Task: estimate the TPSSh result for orthorhombic KNaCa2Cl2Br4 (Amm2).
Answer: calculated minimum direct band gap 5.537 eV

Task: estimate the hybrid DFT (HSE06) result for tetragonal AgCu2SbTe4 (I-42m) (+1.5% equibiaxial strain in (110)) (remark: doubtful).
Answer: calculated minimum direct band gap 0.240 eV

Q: What does LAK give for orthorhombic GaIn3N4 (Pmn21)?
A: The calculated minimum direct band gap is 0.788 eV.

Task: estimate the HISS result for sphalerite (ZnS) (-2% [001] uniaxial strain).
Answer: calculated minimum direct band gap 3.878 eV
Experimentally, unstrained ZnS (β, F-43m) has a band gap of 3.6 eV (0 K).

Task: estimate the HSE06+D3(BJ) result for rhombohedral In4Se3S (R3m) (+0.5% [11-20] uniaxial strain).
Answer: calculated minimum direct band gap 1.212 eV, strain energy 0.135 meV per atom and σ (uniaxial, tension positive) 0.313 GPa

Task: estimate the HISS+SOC result for Sn3Si5GeC3 (Cm) (+3% biaxial strain in the (001) plane).
Answer: calculated minimum direct band gap 0.474 eV, strain energy 26.77 meV per atom and mean biaxial stress (tension positive) 7.589 GPa

Q: What does PBE0 give for rhombohedral Y3Sc2Al2N7 (R-3m)?
A: The calculated minimum direct band gap is 2.574 eV.

Q: What does PBEsol+D3(BJ)-ATM give for GaAlBP3 (Imm2) (on the lattice of GaAlBAs3)?
A: The calculated minimum direct band gap is 0.920 eV.

Task: estimate the hybrid DFT (HSE06) result for Pb3ZnS4 (P4/mmm) (on the lattice of Pb3SnS4).
Answer: calculated minimum direct band gap 1.027 eV

Q: What does r2SCAN50 give for tetragonal MgCdTe2 (I-42d)?
A: The calculated minimum direct band gap is 4.571 eV.

Task: estimate the RS-DDH result for AgAu2TeSe3I (Cm) (+3% uniaxial strain along [001], other dimensions held).
Answer: calculated minimum direct band gap 1.364 eV

Task: estimate the HSE03 result for rhombohedral Pb3ZnSe2Te2 (R-3m) (at the lattice parameters of Pb3CdSe2Te2).
Answer: calculated minimum direct band gap 0.779 eV

Q: What does HISS+SOC give for Ca2CdAsSb (Cmc21)?
A: The calculated minimum direct band gap is 1.447 eV.

Task: estimate the PBEsol+D3(BJ) result for MgZn2F6 (P-31m) (at 16 GPa).
Answer: calculated minimum direct band gap 5.187 eV

Task: estimate the hybrid DFT (HSE06) result for tetragonal Ag3CuCl4 (I-42m) (+3.6% equibiaxial strain in (100)).
Answer: calculated minimum direct band gap 2.119 eV, strain energy 2.885 meV per atom and mean biaxial stress (tension positive) 0.502 GPa

Task: estimate the DFT (r2SCAN) result for tetragonal LaPbO2Br (I4mm) (-1% equibiaxial strain in (001)).
Answer: calculated minimum direct band gap 3.756 eV

Task: estimate the hybrid DFT (HSE06) result for monoclinic Cd3ZnSe3Te (Pm).
Answer: calculated minimum direct band gap 1.549 eV

Task: estimate the SCAN+rVV10 result for ZnPb4S2Te3 (R3m).
Answer: calculated minimum direct band gap 0.866 eV

Q: What does DD-RSH-CAM+SOC give for triclinic SrAu2SiSSe3 (P1)?
A: The calculated minimum direct band gap is 2.655 eV.

Task: estimate the B3LYP+SOC result for monoclinic Sr2ZnO2Br2 (C2/m) (-1% equibiaxial strain in (100)).
Answer: calculated minimum direct band gap 5.503 eV

Q: What does HSE06+D3(BJ) give for MgAcSiBr (R-3m) (on the lattice of MgAcGeBr)?
A: The calculated minimum direct band gap is 1.510 eV.

Q: What does DFT (r2SCAN) give for tetragonal Pb3Si5 (I-42m) (at the lattice parameters of Sn3Si5)?
A: The calculated minimum direct band gap is 0.394 eV.

Q: What does CAM-B3LYP give for monoclinic SrAl4O7 (C2/c) (+1% equibiaxial strain in (001))?
A: The calculated minimum direct band gap is 8.727 eV.
Experiment gives SrAl4O7 (C2/c) an optical gap of 5.11 eV (powder, doped with 15% Dy3+, combustion synthesis, UV absorption).

Task: estimate the DFT (r2SCAN) result for orthorhombic Cd3STe2 (Imm2).
Answer: calculated minimum direct band gap 0.989 eV

Task: estimate the r2SCAN0 result for hexagonal Ca4N2ClI (P-6m2) (-3% [11-20] uniaxial strain, lateral dimensions fixed).
Answer: calculated minimum direct band gap 4.474 eV

Task: estimate the DFT-PBEsol result for cubic TaInF6 (Fm-3m).
Answer: calculated minimum direct band gap 3.597 eV

Task: estimate the hybrid DFT (HSE06) result for cubic perovskite KTaO3 (+2.4% [001] uniaxial strain).
Answer: calculated minimum direct band gap 4.143 eV
In experiments on unstrained KTaO3 (Pm-3m), the smallest direct gap is 4.35 eV (single crystal, spectroscopic ellipsometry).

Q: What does LDA+SOC give for tetragonal HgF (I4/mmm) (pressure: 8 GPa)?
A: The calculated minimum direct band gap is 2.803 eV.

Task: estimate the DD-RSH-CAM result for tetragonal Al2TeSe4 (I4/m) (-2% [110] uniaxial strain).
Answer: calculated minimum direct band gap 2.735 eV

Q: What does HSE03 give for Pb3SnS4 (C2/m) (-0.75% biaxial strain in the (001) plane)?
A: The calculated minimum direct band gap is 0.347 eV.

Q: What does optB88-vdW give for monoclinic GeSH2 (Cm)?
A: The calculated minimum direct band gap is 2.646 eV.

Q: What does LAK give for rhombohedral Cs4BeAs2 (R-3m)?
A: The calculated minimum direct band gap is 1.401 eV.